At the GGA-PBEsol level, cubic perovskite BaTiO3 (shear strain of +0.75% between the [110] and [001] directions) shows an energy relative to the unstrained cell of 0.160 meV/atom and a shear stress of 0.948 GPa.
At the rev-vdW-DF2 level, trigonal PbGe2SnTe5 (P3m1) ((0001) in-plane biaxial strain of -1%) (remark: doubtful) shows a density of states within about 0.2 eV of the Fermi level of 0.501 states/eV per atom.
According to GGA-PBE, YPtSb (F-43m) has a shear modulus (Hill average) of 47.46 GPa, a Young's modulus (Hill average) of 122.6 GPa, an elastic constant C11 of 159.5 GPa, an elastic constant C12 of 67.42 GPa, an elastic constant C44 of 48.44 GPa and a Poisson's ratio (Hill average) of 0.292.
At the SevenNet-l3i5 (machine-learned potential) level, tetragonal cesium lithium gallium chloride Cs2LiGaCl6 (P4/mmm) shows a bulk modulus of 15 GPa.
At the GFN1-xTB (tight binding) level, omega-phase Ti shows a volume of 18.2 Å³/atom. When Ti (P63/mmc) is measured, the volume is 17.64 Å³/atom (diffraction).
At the r²SCAN level, rhombohedral InGaAsSb (R3m) (under biaxial strain of +2% in the (0001) plane, other dimensions fixed) shows a density of states within about 0.2 eV of the Fermi level of 0.073 states/eV per atom.
At the LDA level, orthorhombic Sn3SiGe2 (Imm2) ((001) in-plane biaxial strain of -2%) shows an energy relative to the unstrained cell of 7.069 meV/atom and a mean in-plane stress, positive in tension of -2.181 GPa.
At the AM05 level, LaScNb2O8 (I-4) shows a calculated smallest direct gap of 3.448 eV.
According to GGA-PBE, monoclinic Pt7CoGeSn3 (Pm) has a volume of 16.8 Å³/atom.
At the rev-vdW-DF2 level, tetragonal Fe2PCl (P4mm) (+2% strain along [110], no Poisson relaxation) shows a density of states within about 0.2 eV of the Fermi level of 0.712 states/eV per atom, a mean Fermi velocity of 2.233 10⁵ m/s, a spin polarisation near the Fermi level of -24.22 %, a largest spin moment on one atom of 2.100 μB, an energy relative to the unstrained cell of 3.146 meV/atom and a uniaxial stress, positive in tension of 3.129 GPa.
According to GGA-PBE, rhombohedral scandium indium oxide ScInO3 (R3c) (under biaxial strain of -4.5% in the (0001) plane, other dimensions fixed) has an energy relative to the unstrained cell of 73.09 meV/atom and a mean in-plane stress, positive in tension of -22.84 GPa.
According to LDA (VWN), orthorhombic Nb-Ni compound NbNi3 (Pmmn) ((010) in-plane biaxial strain of +2.4%) has a density of states within about 0.2 eV of the Fermi level of 0.655 states/eV per atom.